We ran DFT (PBE) on a sheet of HgSbSeS2 and found that its VBM depth below vacuum is 5.81 eV.
When a (1 1 0)-oriented surface of zinc-blende SZn (5.8 Å film) is calculated with revPBE+D3, the VBM depth below vacuum is 5.96 eV. As measured, it has an ionisation energy of 7.5 eV ((110) face, photoemission).
When a (11-20)-oriented surface of rhombohedral BInNP (space group R3m, #160) (8.5 Å film) is calculated with hybrid DFT (HSE06), the VBM depth below vacuum is 5.22 eV.
When a (11-20)-oriented surface of trigonal AuGaTe2 (space group P3m1, #156) (8.8 Å film) is calculated with DFT (PBEsol), the VBM depth below vacuum is 4.94 eV.
When a (1 1 0)-oriented surface of cubic Cl6CsKSn (space group F-43m, #216) (11.1 Å film) is calculated with PBE+D3(BJ), the VBM depth below vacuum is 7.29 eV.
When the (11-20) surface of Al2PAs (space group R3m) (9.9 Å film) is calculated with PW91, the VBM depth below vacuum is 5.53 eV.
When a freestanding sheet of rhombohedral MoS2 (3 layers) is calculated with r²SCAN+rVV10 (remark: doubtful), the VBM depth below vacuum is 5.63 eV. In experiments on MoS2 (2H monolayer, P63/mmc), the ionisation energy is 6.02 eV (monolayer, UPS).
We ran hybrid DFT (HSE06) on a neutral Se vacancy in a sheet of MnP2GeSe6 (30-atom cell) and found that its VBM depth below vacuum is 5.64 eV.
We ran DFT (LDA) on a (1 1 0)-oriented surface of AlSb (15.2 Å film) and found that its VBM depth below vacuum is 5.02 eV. Experiment gives the (110) surface of AlSb (F-43m) an ionisation energy of 5.22 eV (single crystal, (110) face, 2e+17 carriers per cm³, 300 K, p-type, photoemission threshold).
When a (1 1 0)-oriented surface of tetragonal HfS2 (space group I-42d, #122) (5.8 Å film) is calculated with DFT (PBE) (remark: doubtful: the cells may differ in a second way, such as a distortion that only some of them made, so their differences needn't come from the stated change), the VBM depth below vacuum is 6.52 eV.
When a (11-20)-oriented surface of trigonal ordered CdS0.5Te0.5 (space group P3m1, #156) (4.3 Å film) is calculated with DFT (PBEsol), the VBM depth below vacuum is 5.76 eV.
We ran rVV10 on the (11-20) surface of Si2GeSn (space group P3m1) (4.1 Å film, hydrogen-capped) and found that its VBM depth below vacuum is 5.54 eV.